We ran AM05 on the Si_Ga defect (site 1 of 2) in aluminum gallium nitride Al3GaN4 (P3m1) (16.7% Si doping) and found that its theoretical maximum gap around the Fermi energy is 2.638 eV and its theoretical energy gap between occupied and unoccupied states is 0.000 eV. In experiments on Al0.75Ga0.25N (alloy, wurtzite, P63mc), the band gap is 5.25 eV (film, 300 K, deep-UV photoluminescence).
We ran PW91 on the neutral H_i defect in wurtzite gallium nitride (biaxially strained by +1% in the (0001) plane, cell of 36 atoms) and found that its theoretical maximum gap around the Fermi energy is 1.875 eV and its theoretical energy gap between occupied and unoccupied states is 0.000 eV. As measured, undoped GaN (wurtzite, P63mc) has a band gap of 3.5 eV.
We ran WC on the Bi_Sn defect in hafnium tin sulfide HfSnS4 (P-3m1) (1 of 4 replaced) and found that its theoretical maximum gap around the Fermi energy is 0.305 eV and its theoretical energy gap between occupied and unoccupied states is 0.000 eV.
When the Au_Mg defect (site 3 of 7) in Mg7CdS6Te2 (P3m1) (14.3% Au doping) is calculated with HSEsol, the theoretical maximum gap around the Fermi energy is 0.214 eV and the theoretical energy gap between occupied and unoccupied states is 0.000 eV.
We ran PBE0 on Bi substituting for Ti in HfTiO4 (C2/m) (16.7% Bi) and found that its theoretical maximum gap around the Fermi energy is 2.062 eV, its theoretical energy gap between occupied and unoccupied states is 1.861 eV, its M_tot per cell is 1 Bohr magnetons and its largest local magnetic moment (spin contribution) is 0.225 Bohr magnetons. Experimentally, HfTiO4 (orthorhombic, Pbcn) has an optical gap of 3.42 eV (nanostructure, nanocrystalline sputtered film, allowed indirect transition, optical transmission).
When galena (PbS) (Fm-3m) is calculated with DFT-HSE06, the theoretical maximum gap around the Fermi energy is 0.807 eV and the theoretical energy gap between occupied and unoccupied states is 0.807 eV. Experimentally, it has a band gap of 0.41 eV (powder, diffuse reflectance).
When the P_O defect (site 1 of 2) in SnSiO4 (C2221) (12.5% P doping) is calculated with HSE06@PBE (remark: doubtful), the theoretical maximum gap around the Fermi energy is 2.130 eV.
When W2SSe3 (C2/m) is calculated with r2SCAN+rVV10, the theoretical maximum gap around the Fermi energy is 0.910 eV and the theoretical energy gap between occupied and unoccupied states is 0.910 eV.
When the Al_Cd defect in cadmium chromium sulfide (I41/amd) (1 of 4 replaced) is calculated with DFT-HSE06 (remark: doubtful: the moment doesn't fit the electron count, so bands are partly filled on this k-mesh), the theoretical maximum gap around the Fermi energy is 1.668 eV, the theoretical energy gap between occupied and unoccupied states is 0.000 eV, the M_tot per cell is 24.5 Bohr magnetons and the largest local magnetic moment (spin contribution) is 3.220 Bohr magnetons. Experiment gives undoped CdCr2S4 (spinel, Fd-3m) an optical gap of 1.6 eV (300 K, approximate).
We ran HSE06@PBE on the neutral Hf_Zr defect (site 2 of 2) in hafnium zirconium oxide HfZr3O8 (Pmm2) (supercell of 24 atoms) and found that its theoretical maximum gap around the Fermi energy is 6.216 eV and its theoretical energy gap between occupied and unoccupied states is 6.216 eV.
We ran HSE03 on the neutral In_Sc defect (site 1 of 2) in yttrium scandium indium nitride YScInN3 (P3m1) (supercell of 36 atoms) and found that its theoretical maximum gap around the Fermi energy is 2.064 eV and its theoretical energy gap between occupied and unoccupied states is 2.064 eV.
When CuAu-ordered GaAlAs2 is calculated with PBE+D3(BJ), the theoretical maximum gap around the Fermi energy is 0.866 eV and the theoretical energy gap between occupied and unoccupied states is 0.866 eV.
When GaAlN2 (P3m1) is calculated with PBE0, the theoretical maximum gap around the Fermi energy is 4.831 eV and the theoretical energy gap between occupied and unoccupied states is 4.831 eV.
When the Sb_Si defect (site 1 of 2) in 4H-silicon carbide (P63mc) (1 of 16 replaced) is calculated with GFN1-xTB (tight binding), the theoretical maximum gap around the Fermi energy is 2.364 eV and the theoretical energy gap between occupied and unoccupied states is 0.000 eV. Experiment gives undoped SiC (4H, P63mc) a band gap of 3.26 eV (below 5 K).
We ran PBE0@PBE on a neutral Se vacancy (next to 1 Cd and 3 Zn) in CdZnSe2 (R3m) (under +2% of biaxial strain in the (0001) plane ({111} on the underlying cubic axes), 28-atom cell) and found that its theoretical maximum gap around the Fermi energy is 2.958 eV and its theoretical energy gap between occupied and unoccupied states is 2.958 eV. In the lab, undoped CdZnSe2 (alloy, F-43m) shows a band gap of 2.1 eV (experimental value quoted from Adachi's 2009 compilation).
We ran PBE+U on the potassium lanthanum titanium oxide KLaTi2O6 (Amm2) and found that its theoretical maximum gap around the Fermi energy is 2.442 eV and its theoretical energy gap between occupied and unoccupied states is 2.442 eV.
When the W_V defect in gallium vanadium carbide GaVC2 (R3m) (1 of 7 replaced) is calculated with vdW-DF-cx, the theoretical maximum gap around the Fermi energy is 0.553 eV and the theoretical energy gap between occupied and unoccupied states is 0.000 eV.
We ran vdW-DF-cx on the C_N defect in Hf2N2S (P-3m1) (25% C doping) (remark: doubtful: the moment doesn't fit the electron count, so bands are partly filled on this k-mesh) and found that its theoretical maximum gap around the Fermi energy is 0.321 eV and its theoretical energy gap between occupied and unoccupied states is 0.000 eV.
When MnNiF4 (Cmmm) is calculated with revPBE, the theoretical maximum gap around the Fermi energy is 0.946 eV and the theoretical energy gap between occupied and unoccupied states is 0.749 eV.
When the Cu_Mg defect in a sheet of magnesium iodide (1 of 12 replaced) is calculated with DFT-PBEsol, the theoretical maximum gap around the Fermi energy is 2.940 eV and the theoretical energy gap between occupied and unoccupied states is 0.000 eV.
When the As_S defect in tin disulfide (I41/amd) (1 of 16 replaced) is calculated with DFT-PBE, the theoretical maximum gap around the Fermi energy is 0.378 eV and the theoretical energy gap between occupied and unoccupied states is 0.000 eV. When undoped SnS2 (hexagonal, P-3m1) is measured, the band gap is 2.3 eV.
When the Cu_Mg defect (site 2 of 2) in magnesium zinc oxide MgZn2O3 (P3m1) (1 of 6 replaced) is calculated with HSEsol (remark: doubtful), the theoretical maximum gap around the Fermi energy is 2.618 eV. Experiment gives MgZn2O3 (alloy, P63mc) a band gap of 3.99 eV (film, optical transmission).
We ran DFT-PBEsol on the Se_As defect (site 3 of 4) in gallium aluminum arsenide GaAl5As6 (Pmm2) (1 of 24 replaced) and found that its theoretical maximum gap around the Fermi energy is 1.326 eV and its theoretical energy gap between occupied and unoccupied states is 0.000 eV.
When the neutral V_O defect (4-fold site) in indium aluminum oxide InAl3O6 (R3) (supercell of 40 atoms) is calculated with HSE06@PBE, the theoretical maximum gap around the Fermi energy is 3.779 eV and the theoretical energy gap between occupied and unoccupied states is 3.779 eV.